Computed values

iron sesquioxide [R3̄c], +2% uniaxial strain along [11-20] by DFT-PBEsol => net magnetization 0.40 μ_B/atom [measured: unstrained Fe2O3 (α (hematite), R-3c): saturation moment per atom = 0.002 μB (in a saturating field, along perpendicular to [111], weak ferromagnetic moment of canted antiferromagnet)]
Co3Ni3PdZn [P4mm], -1.5% biaxial strain in the (110) plane by DFT (LDA) => net magnetization 0.85 μ_B/atom
MnTiCa₂O₆ [Fm3̄m] by PBEsol+U (remark: not the ground state) => net magnetization 0.30 μ_B/atom
SnPdNi₂ [Fm3̄m], on the lattice of Ni2CuSn by optB88-vdW => net magnetization 0.00 μ_B/atom
CoRuMn₂Ge₂ [P6̄m2] by optB88-vdW => net magnetization 0.93 μ_B/atom
dicobalt germanide [Pnma], -2.25% uniaxial strain along [100] by r2SCAN+rVV10 => net magnetization 0.58 μ_B/atom
brunogeierite (GeFe₂O₄) by AM05 => net magnetization 1.14 μ_B/atom
Ga₆CrLa₄Ge₆ [Im3̄m] by DFT-PBE => net magnetization 0.10 μ_B/atom
PdPtCo₆ [P4/mmm] by MS2 => net magnetization 1.44 μ_B/atom
NiFe [P2/m] by DFT-PBEsol => net magnetization 1.58 μ_B/atom [measured: Fe0.5Ni0.5 (alloy, Fm-3m): saturation moment per atom = 1.69 μB (experimental value quoted from Swartzendruber et al.)]
NiSrK₂N₆O₁₂ [Fm3̄] by DFT-PBEsol => net magnetization 0.09 μ_B/atom
Fe6CoPt [P4/mmm], -0.5% biaxial strain in the (001) plane by DFT-PBE => net magnetization 2.25 μ_B/atom
Cr₃SiO₈ [Pmmm], +2.4% uniaxial strain along [001] by DFT-PBEsol => net magnetization 0.50 μ_B/atom
nickel metaphosphate [P3̄1m] by DFT-PBEsol (remark: not the ground state) => net magnetization 0.22 μ_B/atom
RuCuHg2 [P4/mmm], on the lattice of CoCuHg2 by BLYP => net magnetization 0.15 μ_B/atom
Ti2NbVO8 [C2/m], at 1.5 GPa by DFT-PBE => net magnetization 0.17 μ_B/atom
Ge2V2Te5 [P-3m1], P-3m1 order with 0% unlike pairs by r2SCAN+rVV10 => net magnetization 0.57 μ_B/atom
L12 GaFe₃, -2.4% uniaxial strain along [001] by LAK => net magnetization 1.88 μ_B/atom
BiPrSe₂Cl₂ [P4mm] by PBE+D3(BJ) => net magnetization 0.33 μ_B/atom
NiBrI [R3m], +1.5% biaxial strain in the (0001) plane by DFT-PBE => net magnetization 0.00 μ_B/atom
α-ferrous sulphate [Cmcm], +1.2% uniaxial strain along [100] by PBE+U => net magnetization 0.67 μ_B/atom
NiFe₂ [Cmme] by DFT-PBEsol => net magnetization 1.77 μ_B/atom
GaNiPtMn [F4̄3m] by DFT-PBEsol => net magnetization 1.04 μ_B/atom
VTiS₃Se [P3m1], on the lattice of TiMoS3Se by DFT-HSE06 => net magnetization 0.17 μ_B/atom